With HSE06+D3, we obtain for S (space group Cmme) (under an applied pressure of 8 GPa) a calculated band gap of 0.97 eV. Experimentally, S (Fddd) at ambient pressure has a band gap of 2.5 eV.
With r²SCAN-L, we obtain for PbFe2Ba3O9 (space group P-3m1) (remark: not the ground state) a net moment of 0.50 μB/atom.
With DFT-PBEsol, we obtain for Zn2AlSbSO5 (space group P1) a hole mass (harmonic mean over directions) of 0.893 m_e, a shear modulus (Hill average) of 56.81 GPa, a Young's modulus (Hill average) of 148.2 GPa, a Poisson's ratio (Hill average) of 0.305 and a longitudinal speed of sound in a polycrystal of 6.071 km/s.
With r²SCAN0, we obtain for GeSi3 (space group Cmcm) (-2.25% biaxial strain in the (001) plane) a calculated smallest direct gap of 1.536 eV.
Calculations on Cs2Rb2AuI3 (space group Cmmm) with DFT-PBEsol yield an elastic Debye temperature of 96.23 K.
Calculations on ordered Al1.5Ga0.5CO (space group Fmm2) (uniaxial strain ε = +1.6% along [010]) with DFT (r2SCAN) yield a static permittivity of 12.5.
Calculations on IrAgS2 (space group R-3m) with LC-ωPBE yield a volume of 18.8 Å³/atom.
With GFN1-xTB (tight binding), we obtain for Ga4NP2As (space group Cm) ((001)-plane biaxial strain: +2.4%, cell clamped out of plane) an energy relative to the unstrained cell of 11.20 meV/atom and a mean in-plane stress, positive in tension of 3.488 GPa.
With sX-LDA, we obtain for ordered Hf0.5Zr1.5P (space group I4mm) a density of states within about 0.2 eV of the Fermi level of 0.476 states/eV per atom.
Calculations on Al2ZnRhSr (space group I4mm) with optB88-vdW yield a density of states within about 0.2 eV of the Fermi level of 0.540 states/eV per atom.
Calculations on Al3FeMn2 (space group P4/mmm) with DFT-PBEsol yield a bulk modulus of 166 GPa.
Calculations on Ga3Pd2La (space group P6/mmm) (lattice fixed to that of LaCu2Ga3) with DFT (r2SCAN) yield a mean distance to the nearest neighbour of 2.664 Å and a mean distance from the Pd site to its 6 nearest neighbours of 2.572 Å.
Calculations on Ga3PdSc3Ge2 (space group P-62m) with LAK yield an energy of formation of -0.68 eV/atom.
With PBEsol+SOC, we obtain for MnPdLaGe2 (space group I-4m2) (under an applied pressure of 10 GPa) a net moment of 0.69 μB/atom.
Calculations on ordered In0.75Al0.25P0.625As0.375 (space group Cm) with PET-OMat-S (machine-learned potential) yield a bulk modulus of 59 GPa.
With r²SCAN+D3(BJ)-ATM, we obtain for LuF3 (space group Pm-3m) (started as Pm-3m) a static permittivity of 6.1. Measurements on LuF3 (Pnma) find a static permittivity of 9.629 (along b, 295 K, polarized infrared reflectance).